Calculated properties

We ran DFT (r2SCAN) on the point defect Nb_Hf in a sheet of ordered Hf₀.₅Ti₀.₅S₂ (sublattice concentration 1/6) and found that its unit-cell parameter a is 3.521 Å, its lattice parameter b is 6.095 Å, its separation of the outermost nuclei along the surface normal is 2.904 Å, its ⟨dNN⟩ (dopant site, 6-fold coordination) is 2.465 Å and its relative variation of the area per atom is -1.325 %.

When FeNi₃B₂ (space group C2, No. 5) is calculated with hybrid DFT (HSE06), the density of electronic states g(E) within roughly 0.4 eV on either side of the Fermi level is 0.293 states/eV per atom, the spin polarization near EF is -25.63 % and the maximum spin magnetic moment on a single atom is 2.917 μ_B.

When Au substituting for Zn (site 1 of 2) in Cd2Zn3Se5 (space group I-4m2) (1 in 9) is calculated with DFT (r2SCAN), the ΔE_sub is 2.55 eV.

When PbSn5Se5S (space group Cm) is calculated with PBE0-1/3 (remark: doubtful: it includes the strain energy of another functional's geometry), the formation energy referenced to the C2/m phases of PbSn₅Se₆ and PbSn₅S₆ is 2.058 meV per atom.

We ran DFT (r2SCAN) on the (010) surface of Ni3AgSn2Bi (space group Cm) (6.3 Å film) and found that its work function is 4.41 eV.

We ran DFT (PBEsol) on MgSc₂GeO₆ (space group R3, No. 146) and found that its GH is 84.26 GPa, its polycrystalline Young's modulus (Hill) is 216.3 GPa, its single-crystal elastic constant C11 is 314.5 GPa and its single-crystal elastic constant C12 is 147.4 GPa.

When the point defect Br_Te (site 2 of 2) in ordered Cs₀.₅K₀.₅NaTe (space group P4mm, No. 99) (sublattice concentration 1/8) is calculated with hybrid DFT (HSE06) (remark: doubtful: it includes the strain energy of another functional's geometry), the ΔE_sub is 0.62 eV.

When TiPt2 (space group Immm) is calculated with DFT (PBEsol), the bulk elastic modulus is 244 GPa.

When the point defect Zn_Al in V₂Ir₃Al (space group P4/mmm, No. 123) (sublattice concentration 1/4) is calculated with MACE-MPA-0 (machine-learned potential), the ΔE_sub is 1.15 eV.

When a (110)-oriented CuAuSn surface (space group F4̄3m, No. 216) (10.7 Å slab) is calculated with DFT (r2SCAN), the surface formation energy is 0.85 J m-2.

When Au substituting for Zn (next to 5 Ir, 1 Sr and 4 Zn) in SrIr5Zn7 (space group C2) (1 in 14) is calculated with HISS, the density of electronic states g(E) within roughly 0.4 eV on either side of the Fermi level is 0.346 states/eV per atom.

We ran hybrid DFT (HSE06) on the point defect P_C (site 1 of 3) in Si₄C₃Ge (space group Pmn2₁, No. 31) (sublattice concentration 1/12) (remark: doubtful: it includes the strain energy of another functional's geometry) and found that its ΔE_sub is 1.58 eV.

We ran optB86b-vdW on the point defect V_Se[0] (next to 6 Mg) in Mg₂Pb₅S₅Se₂ (space group Cm, No. 8) (42-atom host supercell) and found that its calculated energy separation between the highest filled and lowest empty states is 0.000 eV.

We ran DFT (LDA) on I substituting for Se (site 1 of 3) in Mg2Cd3Se5 (space group I-4m2) (1 in 25) (remark: doubtful: it includes the strain energy of another functional's geometry) and found that its ΔE_sub is 0.75 eV.

When Rh₂AgSn₂ (space group P4/mbm, No. 127) is calculated with DFT (PBEsol), the density of electronic states g(E) within roughly 0.2 eV on either side of the Fermi level is 0.386 states/eV per atom, the GH is 52.13 GPa, the polycrystalline Young's modulus (Hill) is 140.7 GPa, the single-crystal elastic constant C11 is 206.9 GPa, the single-crystal elastic constant C12 is 137.6 GPa and the single-crystal elastic constant C13 is 125.9 GPa.

We ran TASK on the point defect Lu_Zr in zircon (ZrSiO₄) (sublattice concentration 1/8) (remark: doubtful: the moment doesn't fit the electron count, so bands are partly filled on this k-mesh) and found that its net magnetic moment of the simulation cell (spin only) is 0.886 μ_B and its maximum spin magnetic moment on a single atom is 0.049 μ_B.

When MgScNi (space group P6̄2m, No. 189) is calculated with optPBE-vdW, the bulk elastic modulus is 78 GPa.

We ran hybrid DFT (HSE06) on the point defect Sn_Rh[0] in LaIrRhSnP (space group P4/nmm, No. 129) (supercell size: 30 atoms, reference: pure elements) (remark: doubtful: it includes the strain energy of another functional's geometry) and found that its formation enthalpy is 2.97 eV.

We ran hybrid DFT (HSE06) on a (100)-oriented Fe₃Pt₂Ni surface (space group C2/m, No. 12) (19.2 Å slab) and found that its work function is 4.84 eV.

We ran HISS on the point defect Mo_Ti in NiAs-type TiSe (sublattice concentration 1/18) (remark: doubtful: the k-mesh, or the interpolation on it, may be too coarse) and found that its density of electronic states g(E) within roughly 0.4 eV on either side of the Fermi level is 0.410 states/eV per atom.

When a sheet of Sn₂PtSe₆ (space group C2/m, No. 12) (2 ML) is calculated with DFT (r2SCAN), the electron affinity χ is 4.79 eV.

We ran DFT (LDA) on a (110) film of Ru₃PtGeSi₃ (about 11 Å thick, with lead in place of the outermost silicon) and found that its work function is 4.18 eV.

When NiTa2O6 (space group P42/mnm) is calculated with r2SCAN+rVV10, the mean atomic volume is 11.2 A^3/atom. In the lab, it shows a volume of 11.33 Å³/atom (diffraction).

We ran SevenNet-l3i5 (machine-learned potential) on the (100) surface of CaCo2P2 (space group P4/nmm) (3.8 Å film) and found that its surface formation energy is 1.06 J m-2.